Mg3PtGa3Ge2 (P-62m), As at the Ge position (As_Ge), doped with 25% arsenic by LDA => density of electronic states g(E) within roughly 0.4 eV on either side of the Fermi level 0.223 states/eV per atom
Y4Ru3Ni(100) surface (I4/mmm), 9.5-Å-thick slab by PBEsol => E_vac − E_F 3.6 eV
Ba2Au3Sn4As (P-4m2) by r2SCAN+SOC => density of electronic states g(E) within roughly 0.4 eV on either side of the Fermi level 0.376 states/eV per atom
chalcopyrite silver selenogallate by vdW-DF3-opt2 => calculated largest E_g near the Fermi energy 0.219 eV, calculated gap between the highest occupied and lowest unoccupied levels 0.219 eV; vs experiment: band gap 1.8 eV (chalcopyrite, 298 K, direct)
Zr2TiIr2In3 (Amm2) by HSE06 => density of electronic states g(E) within roughly 0.4 eV on either side of the Fermi level 0.263 states/eV per atom
ordered Ta0.6Nb0.4C(001) surface (Immm), 15.7-Å-thick slab by LDA => density of electronic states g(E) within roughly 0.2 eV on either side of the Fermi level 0.378 states/eV per atom
AuAg3In(11-20) surface (R3m), 7.4-Å-thick slab by HSE06 (remark: doubtful: it includes the strain energy of another functional's geometry) => surface formation energy 0.6 J m⁻²
PdAu2Al6 (Immm) by r2SCAN+SOC => formation energy from the elements -0.6 eV per atom
Nb2W4C3N3 (P3m1), Ta substituting for Nb (next to 6 C), 16.7% Ta by TPSS => density of electronic states g(E) within roughly 0.4 eV on either side of the Fermi level 0.267 states/eV per atom
MgPd4Sb (C2/m), neutral vacancy on the Mg sublattice (V_Mg), supercell size: 36 atoms, reference: pure elements by r²SCAN (remark: doubtful: it includes the strain energy of another functional's geometry) => E_form 1.9 eV
cubic perovskite barium zirconium oxide, Rh at the Zr position (Rh_Zr), site fraction 1/7 by PET-OMat-S (machine-learned potential) => substitution energy E_sub 8.4 eV
AgZn2GaO4(100) surface (I-42m), 7.2-Å-thick slab by HSE06 => IP 7.6 eV
TaMo3S4Se4 (Pm), 2D sheet, 1 ML by SevenNet-0 (machine-learned potential) (remark: doubtful: it includes the strain energy of another functional's geometry) => formation energy from the elements -0.8 eV per atom
V6WGe (Amm2) by HSE06 => density of electronic states g(E) within roughly 0.4 eV on either side of the Fermi level 0.765 states/eV per atom
ordered CaPtIn1.5Ga0.5 (Cm), Y at the Ca position (Y_Ca) (next to 3 Ga, 7 In and 3 Pt), site fraction 1/8 by HSE06 => density of electronic states g(E) within roughly 0.4 eV on either side of the Fermi level 0.340 states/eV per atom
Sc3NiAu2 (P4/mmm), Cu at the Au position (Cu_Au), site fraction 1/8 by LDA => density of electronic states g(E) within roughly 0.4 eV on either side of the Fermi level 0.831 states/eV per atom
NbPdGe (P-62m), neutral Ge on the Pd site (Ge_Pd), supercell size: 27 atoms, reference: pure elements by r2SCAN+SOC (remark: doubtful: it includes the strain energy of another functional's geometry) => E_form 1.5 eV
ordered SrAuP0.5As0.5 (P-6m2) by MACE-MPA-0 (machine-learned potential) => bulk elastic modulus 56 GPa
ScTa3Ru4 (P4/mmm) by r²SCAN => density of electronic states g(E) within roughly 0.4 eV on either side of the Fermi level 0.889 states/eV per atom
Ti4In3 (P63/m), (10-10) surface, 13.8 Å film by r2SCAN+D3(BJ)-ATM (remark: doubtful: it includes the strain energy of another functional's geometry) => surface formation energy 2.0 J m⁻²
Ru2CoCuAl4, slab cut parallel to the (110) plane, ca. 8 Å thick, outermost aluminum exchanged for nickel by r²SCAN => magnetic moment 0.5 μB/atom
HfPdNiAl(11-20) surface (P-3m1), 10.4-Å-thick slab by r2SCAN+rVV10 => density of electronic states g(E) within roughly 0.2 eV on either side of the Fermi level 0.580 states/eV per atom
Ta5W3(110) surface (P4/mmm), 9.1-Å-thick slab by r2SCAN+SOC => surface formation energy 2.9 J m⁻²
BaIr2In9 (P6/mmm), Zn substituting for In (10-fold site), 1 in 18 by PBEsol => substitution energy E_sub 0.2 eV
Mg2NbPd3 (P4/mmm), (110) surface, 4.1 Å film by r²SCAN => density of electronic states g(E) within roughly 0.2 eV on either side of the Fermi level 0.772 states/eV per atom
TaSn3S7Se (P3m1), neutral Se on the Sn site (Se_Sn) (site 3 of 3), supercell size: 36 atoms, reference: pure elements by vdW-DF3-opt2 (remark: doubtful: it includes the strain energy of another functional's geometry) => E_form 1.9 eV
SrPb2O2Cl2 (C2/m), 2D sheet, N = 2 layers by HSE06 => IP 6.7 eV
TiTaZnC(11-20) surface (R3m), 9.2-Å-thick slab by r²SCAN => E_vac − E_F 3.2 eV
Li2HOCl (P4mm) by SevenNet-l3i5+D3(BJ) (machine-learned potential) => volume 11 Å³ per atom
Ge7S3SeTe3 (P1), C at the Ge position (C_Ge) (site 3 of 7), site fraction 1/14 by optB86b-vdW (remark: doubtful: it includes the strain energy of another functional's geometry) => substitution energy E_sub 3.9 eV
Ni2SiO4 (Fd-3m) by PBEsol+U => highest spin moment of any atom 1.793 μB; vs experiment: Ni2SiO4 (Pnma): ordered moment 2.03 μB (for Ni, 2 K, neutron powder diffraction)
MnP-type vanadium(II) sulfide(010) surface, 7.9-Å-thick slab by HISS => calculated band-gap energy 0.0 eV